Computed values

In2Ga3AlAs5P (space group #1); DFT (LDA); E_form -0.32 eV per atom
NbC (niobium carbide) (space group #216); SevenNet-0 (machine-learned potential); E_form 0.00 eV per atom; vs observed: NbC (Fm-3m): formation enthalpy -141 kJ/mol
ZnGeBr6 (space group #146), atomically thin sheet, 1 layer; PET-MAD-S 1.6+D3(BJ) (machine-learned potential); E_form -0.84 eV per atom
K3NaTe2O6 (space group #147); r2SCAN+D3(BJ); E_form -1.70 eV per atom
InVC2 (space group #160); BLYP (remark: doubtful: it includes the strain energy of another functional's geometry); E_form 0.47 eV per atom
WMoGe2Si2 (space group Cm); DFT-PBE; E_form -0.20 eV per atom
mohite (dicopper tin trisulfide); DFT-PBEsol; E_form -0.38 eV per atom; vs observed: formation enthalpy -263.8 kJ/mol (powder, measured enthalpy of 2CuS + SnS reaction)
HfTaS2Te2 (space group #10), atomically thin sheet, 1 layer; PBE+D3(BJ); E_form -0.83 eV per atom
RbBa2PCl2 (space group P-6m2); DFT-PBEsol; E_form -1.69 eV per atom
PdNb2S6 (space group #12), atomically thin sheet, 1 layer; MACE-MPA-0 (machine-learned potential) (remark: doubtful: it includes the strain energy of another functional's geometry); E_form -0.80 eV per atom
CsRbO2 (space group #59); DFT-PBEsol; E_form -1.11 eV per atom
Pb4HfZr3S12 (space group #6); DFT (LDA); E_form -1.27 eV per atom